Simulation summary

Crystal  Space group  Case  Functional  Remark  Result  measured
Ba4O8RuTi  #65  -  r2SCAN-L  -  magnetic moment 0.1 μB/atom  -
CdGeMg  #216  +2.25% uniaxial strain along [111], other dimensions held  GGA-PBEsol  -  energy relative to the unstrained cell 2.210 meV/atom; uniaxial stress, positive in tension 1.456 GPa  -
HfAu4Hg  C2/m  -  HISS  -  density of states within about 0.2 eV of the Fermi level 0.269 states/eV per atom  -
Ti6CoGa2  P-62m  -  r2SCAN+rVV10  -  formation energy -0.4 eV/atom  -
BeCaHSb  #156  -  r²SCAN  -  electron effective mass 0.47 m_e  -
Hf4N4O6TiZr  #8  at 2 GPa  HSE  -  computed band gap 3.4 eV  -
AgAl2CuPd4  #166  -  r²SCAN  doubtful: it includes the strain energy of another functional's geometry  formation energy -0.6 eV/atom  -
Cu2In2SSe3  #1  -  HSE  -  computed smallest direct gap 0.873 eV  CuInS0.5Se1.5 (alloy, I-42d): band gap = 1.0 eV (film, spray pyrolysis)
TiMoAs2  Pmc21  -2% uniaxial strain along [001]  r²SCAN  -  lattice constant a 3.445 Å; lattice constant b 6.450 Å; lattice constant c 5.979 Å; density 7.342 g/cm³; mean distance to the nearest neighbour 2.501 Å; shortest distance from Ti to its first shell of neighbours 2.489 Å  -
N2V2WZr  #51  -  RPA@r2SCAN  -  energy relative to the P4mm order -57.27 meV/atom  -
Y4Al5Zn  Amm2  -  HSEsol  -  density of states within about 0.2 eV of the Fermi level 0.610 states/eV per atom  -
OSn  #87  -2.4% biaxial strain in the (100) plane  rev-vdW-DF2  -  computed smallest direct gap 1.184 eV  unstrained OSn (P4/nmm): smallest direct gap = 2.27 eV
CoNi3GeSi3  R3  -1.5% biaxial strain in the (0001) plane  DFT-LDA  -  density of states within about 0.2 eV of the Fermi level 0.378 states/eV per atom  -
CoIr2Si4  #12  on the lattice of CoIr2Ge4  r²SCAN  -  density of states within about 0.2 eV of the Fermi level 0.293 states/eV per atom; spin polarisation near the Fermi level -3.83 %; largest spin moment on one atom 0.707 μB  -
C12H4I4O2S4  #2  -  r2SCAN+D3(BJ)  -  volume 17 Å³/atom  volume = 17.76 Å³/atom (300 K, diffraction)
Ti2Mo2CN  Imm2  -1.5% biaxial strain in the (100) plane  r²SCAN  -  volume 12 Å³/atom  -
Ca2N2S  #15  -  GGA-PBEsol  -  density of states within about 0.4 eV of the Fermi level 0.515 states/eV per atom  -
InAl4PSb4  I-4  -  r²SCAN  -  hole mass (harmonic mean over directions) 0.237 m_e  -
AgCd5  #140  -  GGA-PBEsol  -  lattice constant a 6.852 Å; lattice constant c 10.86 Å; density 8.730 g/cm³; mean distance to the nearest neighbour 2.823 Å  -
Cs2H5In  #123  +2% uniaxial strain along [110]  HSE06+BSE  -  binding energy of the lowest direct exciton 0.596 eV  -
Ga3HgIr4  #123  on the lattice of Ir4ZnGa3  SCAN+rVV10  -  computed band gap 0.0 eV  -
C16H12O2Se9  P-1  on the lattice of C16H12O2S9  r2SCAN+D3(BJ)  -  hole mass (harmonic mean over directions) 1.737 m_e  -
I6InPbSc  #149  -  WC  -  elastic Debye temperature 84.16 K  -
MoO5Zn2  #5  -  GGA-PBEsol  doubtful: two programs disagree under PBEsol  electron effective mass 2.11 m_e  -